Crystal, Space group, System, experiment, Method, Remark, Result
NiCu3, Pm-3m, -, -, PW91, -, B0 161 GPa
NbOBrI, -, "sheet, +3% biaxial strain in its plane", -, SCAN, -, EA 4.15 eV
ordered Cd0.5Zn0.5Se, P-4m2, -, -, DFT (PBEsol), -, ΔE (vs. P3m1 phase) -14.80 meV atom⁻¹
CaGaN, P4/nmm, +0.8% biaxial strain in the (001) plane, unstrained CaGaN (P4/nmm): volume 16.05 Å³/atom (diffraction), PET-OMAD-S (machine-learned potential), -, volume per atom 15.7 Å^3/atom
B1 yttrium(III) nitride, -, -, volume 14.65 Å³/atom (diffraction), DFT (PBEsol), -, volume per atom 14.3 Å^3/atom
In2GaP3, P3m1, -, -, DFT (PBEsol), -, volume per atom 23.6 Å^3/atom
MnRu, Amm2, -, -, DFT (PBEsol), -, N(E) within ~0.4 eV of EF 1.072 states/eV per atom
La2GeBr2, R-3m, -, -, r2SCAN+D3(BJ), -, Hill shear modulus 14.92 GPa; Hill-averaged Young's modulus 37.26 GPa; C11 71.31 GPa; C12 20.24 GPa; C13 11.87 GPa
PtPd3CuAl3, P4mm, (100) plane strained biaxially by -2.4%, -, DFT (r2SCAN), -, computed energy gap 0.00 eV
MoSeTe, -, atomically thin sheet, -, DFT (LDA), -, EA 4.17 eV
Ta2W2MoN5, P3m1, +1.6% biaxial strain in the (0001) plane, -, DFT (PBE), "doubtful: the k-mesh, or the interpolation on it, may be too coarse", N(E) within ~0.2 eV of EF 0.406 states/eV per atom
CuZnSTe, R3m, -, -, DFT (r2SCAN), -, ρ 5.426 g/cc; average nearest-neighbor distance 2.341 Å; a-axis lattice constant 3.857 Å; lattice constant c 20.56 Å; average nearest-neighbor distance at the 4-coordinate Cu site 2.458 Å